When tetragonal Al1 O8 V2 Y1 (I4̄, No. 82) is calculated with GGA-PBEsol, the ΔH_f is -2.7 eV/atom.
We ran HSE on trigonal Hf1 Lu2 N3 (P3̄m1, No. 164) and found that its theoretical energy band gap is 0.0 eV.
We ran GGA-PBEsol on tetragonal Ag2 S4 Sn1 Zn1 (I4̄, No. 82) and found that its volume is 22 Å³/atom.
When monoclinic Au1 P1 S2 (Pm, No. 6) ((100) in-plane biaxial strain of +2%, no out-of-plane cell relaxation) is calculated with rev-vdW-DF2 (remark: without LO-TO splitting), the maximum zone-center phonon frequency (no LO-TO splitting) is 552 cm^-1.
When tetragonal Al2 La1 Si2 (I4/mmm, No. 139) (fixed LaGa₂Al₂ cell) is calculated with GGA-PBEsol, the product of resistivity and electron mean free path along the c direction is 7.697 10⁻¹⁶ Ω m².
When cubic Hf1 Ti1 W4 (F4̄3m, No. 216) is calculated with vdW-DF2 (remark: doubtful: it includes the strain energy of another functional's geometry), the ΔH_f is 0.0 eV/atom.
When tetragonal Nb1 Ni2 Rh1 (P4/mmm, No. 123) is calculated with GGA-PBEsol, the C13 is 180.0 GPa, the C33 is 358.5 GPa, the C44 is 149.5 GPa, the Drude ħω_p (rms average over x, y and z) is 2.943 eV, the basal-plane Drude plasma energy ħω_p is 2.967 eV and the Drude plasma energy ħω_p along the c axis is 2.894 eV.
We ran r²SCAN on tetragonal Ba1 Cu1 Sn3 (I4mm, No. 107) ((100) in-plane biaxial strain of -1%) (remark: without LO-TO splitting) and found that its maximum zone-center phonon frequency (no LO-TO splitting) is 172 cm^-1.
When NaGaH4 (F-43m) is calculated with AFQMC, the atomisation energy per atom is 2.348 eV/atom.
When monoclinic W1 Zr5 (C2/m, No. 12) is calculated with GGA-PBEsol, the bulk modulus B_0 is 105 GPa.
We ran r²SCAN on rhombohedral Fe1 La2 Na1 O6 (R3̄, No. 148) and found that its total magnetic moment per atom is 0.3 μB per atom.
As measured, TiSi (Pnma) has a Young's modulus of 255 GPa (polycrystal, nanoindentation at 50 mN). We ran GGA-PBEsol on B27 TiSi and found that its electronic DOS in a window of about ±0.2 eV centered on the Fermi energy is 0.297 states/eV per atom, its G_VRH is 105.2 GPa, its E_VRH is 257.6 GPa, its Poisson's ratio (Voigt–Reuss–Hill average) is 0.225, its polycrystalline longitudinal sound velocity is 8.253 km/s and its polycrystalline transverse sound velocity is 4.919 km/s.
We ran BLYP on tetragonal Fe1 Mg1 O2 (P4/mmm, No. 123) and found that its electronic DOS in a window of about ±0.2 eV centered on the Fermi energy is 0.650 states/eV per atom, its mean Fermi speed is 1.920 10⁵ m/s, its spin polarisation in the vicinity of the Fermi level is -95.81 % and its largest local magnetic moment (spin contribution) is 3.573 μB.
We ran GGA-PBEsol on tetragonal Cl3 Cs2 I1 Sn1 (I4mm, No. 107) and found that its volume is 40 Å³/atom.
We ran GGA-PBEsol on monoclinic Cr1 W2 (C2/m, No. 12) and found that its lowest zone-center optical phonon frequency (negative if imaginary) is 122.1 cm^-1.
When cubic As1 Mg1 Zr3 (Pm3̄m, No. 221) is calculated with HSE, the lowest zone-center optical phonon frequency (negative if imaginary) is -69.88 cm^-1.
We ran r²SCAN on tetragonal Mo2 Pt1 W1 (P4₂/mmc, No. 131) and found that its crystallographic density D_x is 15.24 g/cm^3, its ⟨d_NN⟩ is 2.562 Å, its length of lattice vector a is 4.972 Å, its lattice constant c is 5.031 Å and its ⟨d_NN⟩ (W site, 14-fold coordination) is 2.898 Å.
We ran r2SCAN+D3(BJ) on orthorhombic S1 Se1 Si1 (Cmmm, No. 65) (pressure: 8 GPa) and found that its theoretical smallest direct gap is 1.846 eV.
When KLu2NbO6 (R3) is calculated with SOGGA, the mean electronic dielectric constant ε_∞ is 4.285, the static refractive index n(0) averaged over directions is 2.070 and the optical birefringence (extraordinary minus ordinary) is -0.059.
When KRbNaInF6 (F-43m) is calculated with SevenNet-l3i5 (machine-learned potential), the volume is 17 Å³/atom.
We ran HISS on hexagonal Si1 Sn2 Ti3 Zr3 (P6̄2m, No. 189) and found that its volume is 20 Å³/atom.
We ran r²SCAN on orthorhombic Br1 Cl2 F1 Pd1 Rb2 (Amm2, No. 38) and found that its ΔH_f is -1.8 eV/atom.
We ran GGA-PBEsol on tetragonal Ni1 Si2 Zr1 (P4mm, No. 99) and found that its bulk modulus B_0 is 124 GPa.
When cubic Gd3 O1 Sc1 (Pm3̄m, No. 221) is calculated with TM (remark: not the ground state), the theoretical energy band gap is 0.0 eV.